First-principles data

Within r²SCAN+D3(BJ)-ATM, neutral V(Ba) (site 1 of 3) in ordered BaSe₀.₂₅Te₀.₇₅ [Pmmm, #47] (simulation box of 32 atoms) (remark: doubtful: the moment doesn't fit the electron count, so bands are partly filled on this k-mesh) is found to have a calculated widest gap in the density of states around EF of 1.993 eV and a calculated E_LUMO − E_HOMO of 0.000 eV.
The (010) surface of V2HfMoO8 [Cmm2] (10.0 Å film) was studied in HISS, where its highest spin magnetic moment among all atomic sites equals 1.570 μB.
Within DFT (PBEsol), the (11-20) surface of Ta4ZnGaC2 [P-6m2] (4.6 Å film) (remark: doubtful) is found to have a near-Fermi-level density of states (DOS, window half-width ≈ 0.2 eV) of 0.550 states/eV per atom.
Within DFT (PBEsol), neutral V(Cu) in MnAu₅Cu₂ [Pbam, #55] (simulation box of 32 atoms) is found to have a near-Fermi-level density of states (DOS, window half-width ≈ 0.4 eV) of 0.359 states/eV per atom, a spin polarization around the Fermi energy of -23.44 %, a total spin magnetic moment of the cell of 16.47 μB and a highest spin magnetic moment among all atomic sites of 3.937 μB.
SrZnSb2 [I4/mmm] was studied in DFT (PBEsol), where its average volume per atom equals 26.7 Å³ per atom. As measured, SrZnSb2 (Pnma) has a volume of 28.08 Å³/atom (diffraction).
The (100) surface of La4SnSe3 [I4/mmm] (6.1 Å film) was studied in DFT (r2SCAN), where its calculated Eg equals 0.00 eV.
Neutral Ni(In) in Ti₂Pd₂Ni₂InAl [P4̄m2, #115] (simulation box of 32 atoms) was studied in optB88-vdW (remark: doubtful: the average over energy may be far from the value at the Fermi level itself, and can even change the other way), where its near-Fermi-level density of states (DOS, window half-width ≈ 0.4 eV) equals 0.814 states/eV per atom.
The (112̄0) face of BaMgAsH [P3m1, #156] (slab thickness = 4.5 Å) was studied in HISS, where its ionization potential (IP) equals 4.01 eV.
Within hybrid DFT (HSE06), Pd₃Cd [P6₃/mmc, #194] is found to have a formation energy per atom of -0.38 eV/atom.
The (010) face of Sr₂GeO₄ [Fddd, #70] (slab thickness = 13.0 Å) was studied in r²SCAN+D3(BJ)-ATM, where its specific surface energy equals 1.19 J/m2.
SrPd₄In₆ [I4̄2m, #121] was studied in DFT (r2SCAN), where its average volume per atom equals 22.5 Å³ per atom.
Neutral V(As) (site 3 of 7) in In₇GaPAs₇ [P1, #1] (vs. pure elements, 32 atoms/cell) was studied in PET-OMAD-S+D3(BJ) (machine-learned potential), where its E_f equals 2.12 eV.
Ga₂SiTe [I4̄2d, #122] was studied in hybrid DFT (HSE06), where its formation energy per atom equals -0.21 eV/atom.
The (110) surface of KNa2P [Fm-3m] (7.6 Å film) was studied in HSE12s, where its ionization potential (IP) equals 3.25 eV.
Within hybrid DFT (HSE06), W4MoGe5Si5 [P1] is found to have a near-Fermi-level density of states (DOS, window half-width ≈ 0.4 eV) of 0.096 states/eV per atom.
Within DFT-LDA, the (010) surface of MnBSi [P21/m] (7.1 Å film) is found to have a near-Fermi-level density of states (DOS, window half-width ≈ 0.2 eV) of 0.553 states/eV per atom, a spin polarization around the Fermi energy of -10.17 % and a highest spin magnetic moment among all atomic sites of 1.034 μB.
Within r²SCAN+D4+SOC, a neutral Ga-on-Si antisite in Ba2Ga3Si [Fmmm] (24-atom cell) is found to have a near-Fermi-level density of states (DOS, window half-width ≈ 0.4 eV) of 0.465 states/eV per atom.
Within DFT (PBEsol), O substituting for F in KFeFCl2 [P4/mmm] (1 in 6) is found to have a substitution energy of 0.71 eV.
Within DFT (r2SCAN), the (010) face of Ca₃Zn₂As₄ [C2/m, #12] (slab thickness = 6.2 Å) (remark: doubtful: the gap is so narrow that the bands may be crossed or inverted) is found to have a calculated lowest direct bandgap of 0.052 eV.
Within HISS, the (001) face of BaHfSe₃ [Cmcm, #63] (slab thickness = 13.0 Å) is found to have a calculated Eg of 1.76 eV.
Within DFT-LDA, neutral V(S) (site 5 of 6) in Sn₄S₆SeTe [P3m1, #156] (vs. pure elements, 36 atoms/cell) (remark: doubtful: it includes the strain energy of another functional's geometry) is found to have an E_f of 1.56 eV.
The (001) face of alpha-NaVO₃ (slab thickness = 11.1 Å) was studied in HISS, where its calculated Eg equals 5.49 eV. As measured, bulk NaVO3 (C2/c) has a band gap of 3.1 eV (powder, 295 K, diffuse reflectance).
Within DFT (PBEsol), the (11-20) surface of SrHOI [P63mc] (4.2 Å film) is found to have an ionization potential (IP) of 6.04 eV.
UPt₃ [P6₃/mmc, #194] was studied in PBEsol+SOC (remark: doubtful), where its near-Fermi-level density of states (DOS, window half-width ≈ 0.2 eV) equals 1.746 states/eV per atom, its highest spin magnetic moment among all atomic sites equals 0.862 μB and its largest single-atom μ_orb (magnitude) equals 1.367 μB. As measured, it has an ordered moment of 0.02 μB (for U, neutron scattering).